Calculated properties

Within HSE06, GaAlNAs (P3m1, no. 156) is found to have a min. optical phonon freq. at Γ (imag. as negative) of 53.02 cm^-1.

Within r2SCAN, CdHg2MgSSe3 (Pm) is found to have a hole conductivity effective mass (directional harmonic mean) of 0.240 mₑ, a frequency of the highest optical mode at Γ in the computed cell of 321.0 cm^-1 and an energy relative to the composition-weighted average of Cd<sub>3</sub>MgSSe<sub>3</sub> and Hg<sub>3</sub>MgSSe<sub>3</sub> in their Pm forms of 4.987 meV atom⁻¹.

Within LDA, AgCu (P63/mmc) (on the lattice of SnCu) is found to have a density of states N(E) averaged over approximately E<sub>F</sub> ± 0.2 eV of 0.289 states/eV per atom and a mean magnitude of the group velocity on the Fermi surface of 8.188 10⁵ m/s.

Ba3P2O8 (R-3m) was studied in r2SCAN, where its atomic volume equals 14.7 A^3/atom. Measurements on it find a volume of 14.54 Å³/atom (diffraction).

Rh<sub>3</sub>CuTi<sub>4</sub> (P4/mmm, no. 123) was studied in SCAN, where its density of states N(E) averaged over approximately E<sub>F</sub> ± 0.2 eV equals 1.004 states/eV per atom.

Within rigid-ion Morse (force field), hexagonal germania (-1.5% biaxial strain in the (0001) plane) is found to have an atomic volume of 16.1 A^3/atom. As measured, unstrained GeO2 (P3221) has a volume of 13.53 Å³/atom (diffraction).

Within r2SCAN+rVV10, NaIn<sub>2</sub>I<sub>3</sub> (Immm, no. 71) is found to have an atomic volume of 38.4 A^3/atom.

Within PET-MAD-S 1.6+D3(BJ) (machine-learned potential), AsSeCl (P3m1, no. 156) (+3% biaxial strain in the (0001) plane, other dimensions held) is found to have a min. optical phonon freq. at Γ (imag. as negative) of 75.61 cm^-1.